orthorhombic C5H3I2N in Fmm2, +1.5% axial strain in the [100] direction
functional: rVV10
volume: 15.9 Å3/atom
observed: unstrained C5H3I2N (Fmm2): volume = 16.30 Å³/atom (148 K, diffraction)